Computed values

ordered Ge0.75Si0.25 (P-4m2)
functional: PW91
calculated E_gap: 0.16 eV

ordered CdS0.8Se0.2 (Cm)
functional: PET-OMAD-S (machine-learned potential)
lowest ω_opt(Γ) (< 0 if imaginary): 38.26 cm⁻¹

wurtzite cadmium telluride (P63mc), at p = 1 GPa
functional: HSE06@PBE
calculated minimum direct energy gap: 1.388 eV
expt.: CdTe (P63mc): band gap = 1.47 eV (film, UV-Vis absorption)

Cd3SiO (Pm-3m)
functional: DFT (PBEsol)
volume per atom: 18.6 Å3/atom

ordered Mg0.25Cd0.75Se (Amm2), -3% [100] uniaxial strain
functional: DFT (PBE)
d_max from Cd to its first coordination shell: 2.687 Å
mean transverse strain ε_trans: 1.005 %

C40 tantalum disilicide
functional: PET-MAD-S 1.6 (machine-learned potential)
volume per atom: 14.2 Å3/atom
expt.: volume = 14.47 Å³/atom (diffraction)

Sc2AlN3 (I-4m2)
functional: MACE-MPA-0 (machine-learned potential)
remark: doubtful: it relaxed to a cell whose proportions differ from the given one's by over 8%; without LO-TO splitting
maximum zone-center phonon frequency (no LO-TO splitting): 636 cm⁻¹

TiZn2 (Fd-3m), R32 phase prior to relaxation
functional: DFT (PBE)
net spin moment: 0.37 μ_B/atom

titanium orthosilicate (TiSiO4) (Cmmm)
functional: GW (G0W0 from PBE)
calculated E_gap: 2.79 eV

IrNiSi2 (Pmn21), (001) plane strained biaxially by +3%, remaining dimensions unchanged
functional: DFT (PBE)
mean nearest-neighbor separation: 2.395 Å
minimum first-shell distance around Si: 2.391 Å
d_max from Si to its first coordination shell: 2.852 Å

SrAg2Si2 (I4/mmm), +1% biaxial strain parallel to (001)
functional: RPBE
calculated E_gap: 0.00 eV

TiSn3S8 (R-3m), constrained to the ZrSn3S8 lattice
functional: DFT (r2SCAN)
calculated minimum direct energy gap: 0.829 eV

α-mercuric sulfide
functional: DFT (LDA)
second-order elastic constant C13: 31.49 GPa
second-order elastic constant C33: 72.42 GPa
second-order elastic constant C44: 23.60 GPa
Poisson's ratio (Voigt–Reuss–Hill average): 0.296
longitudinal wave velocity of the polycrystalline aggregate: 2.703 km s⁻¹
polycrystalline transverse sound velocity: 1.456 km s⁻¹
expt.: C13 = 8.66 GPa (α (cinnabar), single crystal, constant electric field), C33 = 48.6 GPa (α, 300 K), C44 = 21.4 GPa (cinnabar, single crystal), longitudinal speed of sound = 2.4 km/s (cinnabar), transverse speed of sound = 1.27 km/s (cinnabar)

Mg5S2Se2Te (Imm2)
functional: SevenNet-l3i5 (machine-learned potential)
ΔHf: -1.22 eV/atom

ordered Mg0.5Zn0.5Se (P3m1)
functional: PET-OMat-S (machine-learned potential)
remark: without LO-TO splitting
maximum zone-center phonon frequency (no LO-TO splitting): 280 cm⁻¹

Fe2CoPd (P2/m)
functional: DFT (LDA)
remark: doubtful: it includes the strain energy of another functional's geometry
ΔHf: 0.18 eV/atom

Li2VNbSe6 (P4/m)
functional: PET-OMat-S (machine-learned potential)
second-order elastic constant C44: 0.42 GPa

CsCl-type RuSi (Pm-3m), +2% biaxial strain in the (001) plane
functional: RPBE
strain energy Es: 15.75 meV/atom
half-trace of the in-plane stress tensor (compression negative): 9.691 GPa

ordered Al0.5In0.5N (P3m1)
functional: DFT (r2SCAN)
lowest ω_opt(Γ) (< 0 if imaginary): 151.4 cm⁻¹
average electronic part of the relative permittivity: 5.609
zero-frequency electronic refractive index (directional average): 2.368

MgCdGa4O8 (F-43m)
functional: MACE-MPA-0 (machine-learned potential)
ΔHf: -2.03 eV/atom

MgZn3O4 (Cm)
functional: DFT (PBEsol)
a-axis length: 11.81 Å
lattice constant b: 3.255 Å
lattice constant c: 5.609 Å
mass density: 4.980 g/cm3
mean nearest-neighbor separation: 1.969 Å
∠(a, c) of the conventional cell: 118.4 °

TaNbO5 (P2/m)
functional: DFT (LDA)
remark: doubtful: it includes the strain energy of another functional's geometry
ΔHf: -2.97 eV/atom

ordered HgSe0.5Te0.5 (P3m1)
functional: DFT (r2SCAN)
ΔHf: -0.21 eV/atom

Sr2ZrRuO6 (C2/m)
functional: MACE-MPA-0 (machine-learned potential)
volume per atom: 13.5 Å3/atom